Calculated properties

We ran r2SCAN on orthorhombic MnSbO4 [C2221] and found that its net moment is 0.67 μB per atom.
We ran PBE on Ca2AuAg [Fm-3m] (remark: without LO-TO splitting) and found that its top optical phonon is 196 cm⁻¹.
We ran rigid-ion Morse (force field) on Ba2SrTi3O9 [Pm] (-2.4% biaxial strain in the (001) plane) (remark: doubtful) and found that its volume is 12.3 Å³ per atom.
When trigonal ZnS [P3m1] (+0.8% uniaxial strain along [1-100]) is calculated with r2SCAN, the calculated band gap is 2.70 eV. As measured, unstrained ZnS (sphalerite, F-43m) has a band gap of 3.54 eV (298 K).
We ran rev-vdW-DF2 on tetragonal MgGe3O4 [P4mm] and found that its calculated band gap is 1.03 eV.
We ran PET-OMAD-S (machine-learned potential) on trigonal PbCd5Se6 [P-3m1] and found that its energy of formation is -0.48 eV per atom.
We ran PBEsol on cubic ordered Sn0.125Si0.875 [P-43m] (+1.5% uniaxial strain along [110], other dimensions held) (remark: doubtful: the gap is so narrow that the bands may be crossed or inverted) and found that its calculated smallest direct gap is 0.074 eV.
When tetragonal PtCoFe6 [P4/mmm] (-1% uniaxial strain along [110]) is calculated with EAM (force field), the energy relative to the unstrained cell is 0.467 meV/atom and the uniaxial stress, positive in tension is -1.291 GPa.
We ran GW (G0W0 from PBE) on tetragonal ordered Zr0.5Ti0.5O2 [I-4m2] (+2% biaxial strain in the (001) plane) and found that its calculated smallest direct gap is 3.897 eV. In the lab, unstrained Zr0.5Ti0.5O2 (alloy, Pbcn) shows a band gap of 3.65 eV (diffuse reflectance at room temperature).
We ran PET-OMat-S (machine-learned potential) on hexagonal CuLaSi [P63/mmc] and found that its volume is 21.4 Å³ per atom. In experiments on CuLaSi (P63/mmc), the volume is 21.41 Å³/atom (diffraction).
When rhombohedral BiSb [R3m] (+4.5% uniaxial strain along [0001]) is calculated with LDA (remark: without LO-TO splitting), the top optical phonon is 129 cm⁻¹.
We ran rev-vdW-DF2 on orthorhombic BN [Fmm2] (+2% uniaxial strain along [010], other dimensions held) and found that its calculated band gap is 3.46 eV. Experiment gives unstrained BN (phase not stated) a band gap of 6.4 eV (300 K, indirect).
We ran PBE on hexagonal SnAuLa [P63mc] (remark: doubtful) and found that its density of states within about 0.2 eV of the Fermi level is 0.139 states/eV per atom.
When monoclinic SnBaK2O4 [C2/m] (+3.6% biaxial strain in the (100) plane) is calculated with SevenNet-l3i5+D3(BJ) (machine-learned potential), the energy relative to the unstrained cell is 19.83 meV/atom and the mean in-plane stress, positive in tension is 4.831 GPa.
When kesterite SnZnCu2Se4 (-1.5% biaxial strain in the (001) plane) is calculated with PBEsol, the energy relative to the unstrained cell is 2.452 meV/atom.
When Al6P5As [Cm] (on the lattice of Ga6P5As) is calculated with HSE06@PBE, the calculated smallest direct gap is 1.271 eV.
When rhombohedral MnCdAsCl [R3m] (-1% biaxial strain in the (10-10) plane) is calculated with PBE (remark: not the ground state), the lattice constant a is 4.287 Å, the lattice constant c is 20.95 Å, the density is 4.199 g/cm³, the mean distance to the nearest neighbour is 2.534 Å, the shortest distance from Mn to its first shell of neighbours is 2.504 Å and the longest distance from Mn to its first shell of neighbours is 2.559 Å.
We ran PBE on tetragonal GeSe2 [I-42d] and found that its lattice constant a is 6.071 Å, its lattice constant c is 9.647 Å, its density is 4.308 g/cm³ and its mean distance to the nearest neighbour is 2.401 Å. Measurements on GeSe2 (I-42d) find a = 5.731, c = 9.691 Å (powder X-ray diffraction). Measurements on GeSe2 (orthorhombic) find a density of 4.345 g/cm³.
When chalcopyrite-type ZnSiP2 is calculated with HSEsol, the calculated smallest direct gap is 1.965 eV. As measured, ZnSiP2 (I-42d) has a smallest direct gap of 3.03 eV (80 K, thermoreflection).
When trigonal Zn2CaP2 [P-3m1] (-2% biaxial strain in the (0001) plane) is calculated with PBEsol+D3(BJ), the volume is 17.3 Å³ per atom. Experimentally, unstrained Zn2CaP2 (P-3m1) has a volume of 19.31 Å³/atom (diffraction).
When rhombohedral ordered GeS0.5Se0.5 [R-3m] is calculated with PET-OMat-S (machine-learned potential), the lowest optical phonon at the zone centre (negative if imaginary) is -116.8 cm⁻¹.
We ran PBEsol on tetragonal HfLaN2 [P4/mmm] and found that its energy of formation is -1.37 eV per atom.
We ran PBEsol on zinc blende Si0.5Ge0.5 and found that its calculated smallest direct gap is 1.576 eV.
When a nanosheet of TeI (-0.75% biaxial strain in its plane) is calculated with PBEsol, the mean distance to the nearest neighbour is 2.892 Å, the height between the outermost atoms is 4.607 Å, the shortest distance from I to its first shell of neighbours is 2.777 Å and the longest distance from I to its first shell of neighbours is 3.504 Å.
When tetragonal TiZrBa2O6 [P4/mmm] (-3% biaxial strain in the (001) plane) is calculated with PBEsol (remark: doubtful), the mean electron mass is 0.62 electron masses.
We ran PBE+U on Ba2NiSi2O7 [P21212] and found that its net moment is 0.17 μB per atom.
We ran PBE on monoclinic AsGa2BN4 [Pm] and found that its density is 5.494 g/cm³, its mean distance to the nearest neighbour is 1.772 Å, its lattice constant a is 5.209 Å, its lattice constant b is 3.012 Å, its lattice constant c is 5.436 Å and its β of the conventional cell is 94.69 °.
When Gd2TiN3 [Immm] is calculated with PBEsol, the calculated band gap is 0.00 eV.
We ran r2SCAN on ε-GaTe [P-6m2] and found that its calculated smallest direct gap is 0.908 eV. As measured, GaTe (P63/mmc) has a smallest direct gap of 1.45 eV (film, optical transmission).
We ran CHGNet 0.3.0 (machine-learned potential) on tetragonal MoTiSr2O6 [P4/mmm] and found that its bulk modulus is 144 GPa.
When monoclinic MoW3Se4Te4 [Pm] is calculated with r²SCAN+rVV10, the shortest distance from Te to its first shell of neighbours is 2.691 Å and the longest distance from Te to its first shell of neighbours is 2.818 Å.
When rhombohedral Mo3WNb3 [R3m] (+1% biaxial strain in the (0001) plane) is calculated with r2SCAN, the volume is 17.3 Å³ per atom.